Calculated properties

Cs3ReH6 [Fm-3m]
functional: r2SCAN
electronic DOS in a window of about ±0.2 eV centered on the Fermi energy: 0.635 states/eV per atom
spin polarization P close to the Fermi level: -100 %
largest local magnetic moment (spin contribution): 1.942 μB

CuCNS [No. 186]
functional: PBEsol
ΔEf: 0.14 eV atom⁻¹

InGa2Al3As6 [P3m1]
functional: HSE06
remark: doubtful: the cell may not be fully relaxed
atomic volume: 23.6 A^3/atom

ordered TaSe₀.₇₅S₁.₂₅ [No. 160]
functional: rVV10
atomic volume: 21.5 A^3/atom

SnTaSTe3 [P3m1]
functional: rVV10
atomic volume: 28.5 A^3/atom

CuInBr₄ [No. 82]
functional: PET-MAD-S 1.6 (machine-learned potential)
bulk modulus K: 10 GPa

La₂Fe₂O₃S₂ [No. 139], spin-polarized, FM
functional: AM05
electronic DOS in a window of about ±0.2 eV centered on the Fermi energy: 0.582 states/eV per atom
spin polarization P close to the Fermi level: -30.81 %
largest local magnetic moment (spin contribution): 3.046 μB
measured: La2Fe2O3S2 (anti-Sr2MnO2Mn2Sb2 type, tetragonal, I4/mmm): ordered moment 3.3 μB (for Fe, 1.8 K, neutron powder diffraction)

TaSn₃SSe₇ [No. 156], biaxial ε∥ = +1%, (0001) plane
functional: HSE06+D3(BJ)
theoretical band gap: 0.00 eV

PtSeO₄ [No. 63], keeping the NiSeO₄ lattice
functional: evGW@r2SCAN
theoretical band gap: 1.77 eV

La₂PbTiO₆ [No. 146]
functional: HSE06
theoretical band gap: 3.65 eV

SrPtH₄ [No. 71]
functional: LDA
ΔEf: -0.74 eV atom⁻¹

Co₂NiPt₃ [No. 156]
functional: EAM (force field)
bulk modulus K: 223 GPa